Simulation summary

formula; symmetry; case; method; remark; result; measured
PdAcN(001) surface; P4₂/mmc, no. 131; -; r²SCAN; -; work function 1.75 eV; -
Ga3InAs4 at +1.4% strain; -; -; VASP (mBJ); -; "log₁₀ C_eeh (direct) -30.49 cm⁶/s; log10 of the phononless hole Auger coefficient -28.42 cm⁶/s; energy of the lowest X or L valley above the Γ valley 0.483 eV"; -
TiN on 1.9 nm HfO2 and 0.7 nm SiO2, oxygen plane with 2 N, contact plane with 2 Al and 2 Ga; -; -; our DFT code (r2SCAN); -; "threshold voltage Vth -0.948 V; channel charge per unit area 27.3 10¹²/cm²; EWF 3.26 eV"; -
BePt₂; Fm3̄m, no. 225; -; PBE; -; "crystal density 15.87 g/cm3; signed distance to the hull of all other phases (positive above) 61 meV atom⁻¹; cohesive energy 5.44 eV atom⁻¹; total DOS at the Fermi energy 0.37 per eV per atom"; -
Al₃InP₄ layer with thickness d = 1.4 µm and doping N = 3·10¹⁶ cm⁻³; -; -; diode avalanche simulation with ionisation coefficients from HSE06-matched PBE bands and PBE phonons; -; VBR 72.5 V; -
ThCa₂Ba₃Si₃; P4/nmm, no. 129; -; PBE; -; atomic volume 33.2 Å3/atom; -
SnS grown at 600 °C (anion share 0.9) with Na at a doping level of 10^20.02 cm⁻³; -; -; our DFT code (r2SCAN); -; "log10 of the hole concentration in cm⁻³ 20.28; acceptor energy level 0.00141 eV; thermodynamic supersaturation -0.234 eV"; -
SnPt₂Tm; P6₃/mmc, no. 194; -; r²SCAN; -; "crystal density 14.32 g/cm3; signed distance to the hull of all other phases (positive above) -23 meV atom⁻¹; total DOS at the Fermi energy 0.41 per eV per atom"; -
KBF₄; I4₁/a, no. 88; -; r²SCAN; -; atomic volume 13.4 Å3/atom; KBF4 (Pnma): volume = 13.90 Å³/atom (diffraction)
BaCa4Te5; P63/mmc; -; HSE06; -; calculated lowest direct bandgap 3.05 eV; -
LuMgIn; P-62m; (11-21) surface; PBE; -; E_surf 0.98 J/m^2; -
Rb2TiCl4F2; C2/m; -; r2SCAN+rVV10; -; magnetic moment per atom 0.00 μB/atom; -
CuNiNdSi₂(103) surface; I4̄m2, no. 119; -; RPBE; -; "Ead of H using RPBE -0.31 eV; Ead of N using RPBE -0.45 eV; hydrogen adsorption energy minus nitrogen adsorption energy calculated with the RPBE functional 0.15 eV"; -
Ca₂SrSb₂; P3̄m1, no. 164; hydrogen in an interstitial position (Hᵢ); r2SCAN, against HSE06's band edges; -; "donor level below the CBM 1.09 eV; Hi acceptor level above the VBM 0.68 eV; ionisation energy of the defect's deepest level with respect to the closer band edge 0.68 eV"; -
EuTl₂Te₂; P3̄m1, no. 164; -; r²SCAN; the magnetic order is undecided; magnetic moment per atom 1.40 μB/atom; -
WSe₂ grown at 650 °C (anion share 0.6) with Ta at a doping level of 10^19.3 cm⁻³; -; -; HSE06 defect energies with mass action; -; "log10 of the hole concentration in cm⁻³ 18.35; log₁₀ solid solubility (cm⁻³) 20.59; thermodynamic supersaturation -0.593 eV"; -
Cu₄PdY; F4̄3m, no. 216; -; r²SCAN; -; E_f -0.35 eV atom⁻¹; -
Cd ZIF with F at position 2 and F at 4 and 5; -; -; r2SCAN-D4; -; ρ_calc 1.19 g/cm3; -
In₂SiSe₃; P1̄, no. 2; -; r2SCAN+rVV10; -; atomic volume 27.6 Å3/atom; -
Tc₂AcC₂; Fddd, no. 70; -; r²SCAN; -; atomic volume 15.0 Å3/atom; -
Pb₃Br₇; C2/m, no. 12; -; r2SCAN+rVV10; -; E_f -0.93 eV atom⁻¹; -
B4 ZnO(112̄0) surface; -; -; r2SCAN+rVV10; -; E_surf 1.36 J/m^2; -
Cd3Sb4O12F2; R-3m; -; r²SCAN; -; "crystal density 6.44 g/cm3; signed distance to the hull of all other phases (positive above) 5 meV atom⁻¹; cohesive energy 4.02 eV atom⁻¹"; -
TaICl; F-43m; -; HSE06+D3; -; atomic volume 23.1 Å3/atom; -